Simulation summary

| crystal | symmetry | system | experimental value | theory | calculated band gap [eV] |
|---|---|---|---|---|---|
| 3C-SiC | F-43m | +4.5% biaxial strain in the (111) plane, other dimensions held | unstrained SiC (F-43m): band gap = 2.3 eV | DFT-LDA | 1.19 |
| Cu1 In5 | P4/mmm | - | - | r²SCAN | 0.00 |
| Sc2GaAlN4 | I-4 | - | - | BEEF-vdW | 2.91 |
| At1 O2 V1 | Cmcm | on the lattice of TaO2At | - | HLE17 | 0.00 |
| H1 O1 Rb1 | Cmc2₁ | - | - | HSE | 5.32 |
| Al1 As3 In3 Sb1 | Pmm2 | - | - | N12-SX | 0.59 |
| Al4 As2 In1 P3 | R3m | at 3 GPa | - | DD-r2SCANH | 2.01 |
| B1 Bi1 S4 Sr1 | C2/m | - | - | HSE | 2.54 |